First-principles data

r2SCAN gives Ni2TiAl (Fm-3m, cubic) an atomic volume of 12.5 Å³ per atom.

r2SCAN+rVV10 gives Cs2HgZnF6 (P4/mmm) an atomic volume of 16.7 Å³ per atom.

PBE predicts that YRh5 (P6/mmm, hexagonal) has an atomic volume of 17.0 Å³ per atom. In experiments on it, the volume is 16.38 Å³/atom (diffraction).

r2SCAN+rVV10 gives LaThBr (P-3m1, trigonal) an atomic volume of 33.1 Å³ per atom.

r2SCAN+rVV10 gives La4Y2Pb2C (I4/mmm, tetragonal) an atomic volume of 27.9 Å³ per atom.

r2SCAN predicts that LiMg5Mn2Se8 (I-4m2, tetragonal) has an atomic volume of 25.6 Å³ per atom.

r2SCAN+U predicts that MoClF2 (I41/amd, tetragonal) has an atomic volume of 23.6 Å³ per atom.

r2SCAN+rVV10 predicts that RbLuSe2 (P63/mmc, hexagonal) has an atomic volume of 29.0 Å³ per atom. Measurements on RbLuSe2 (R-3m) find a volume of 29.06 Å³/atom (153 K, diffraction).